| Crystal | Symmetry | System | experimental value | Functional | Remark | Result |
|---|---|---|---|---|---|---|
| Hf2Ge2PI | P4mm | - | - | DFT (PBEsol) | - | volume per atom 19.5 Å³ per atom |
| K3Cu3As2 | R-3m | +3% biaxial strain in the (0001) plane | - | HSEsol | - | calculated bandgap energy 2.02 eV |
| Ca2InVO6 | C2/m | - | - | PBE+U | - | largest atomic spin magnetic moment 0.000 μB |
| Zn2GeTe3 | P3m1 | - | - | DFT (LDA) | - | calculated bandgap energy 0.51 eV |
| InGa2As2Sb | P3m1 | - | - | PET-OMat-S (machine-learned potential) | - | C44 26.09 GPa |
| PdPtMn2 | F-43m | - | PdPtMn2 (alloy, P4/mmm): ordered moment 4.09 μB (for Mn, 296 K, neutron powder diffraction) | AM05 | not the ground state | DOS within ~0.2 eV of EF 1.114 states/eV per atom; ⟨vF⟩ 2.989 10⁵ m/s; degree of spin polarisation around EF -17.50 %; largest atomic spin magnetic moment 3.609 μB |
| pyrite-type tin(IV) oxide | Pa-3 | - | bulk modulus 252 GPa (powder, multi-anvil X-ray diffraction) | PET-OMat-S (machine-learned potential) | - | incompressibility 188 GPa |
| Ti2Nb3VN6 | Cm | -3% biaxial strain in the (001) plane | - | PET-OMat-S (machine-learned potential) | - | energy difference ΔE with respect to the unstrained lattice 33.32 meV atom⁻¹; average in-plane stress (tensile positive) -17.17 GPa |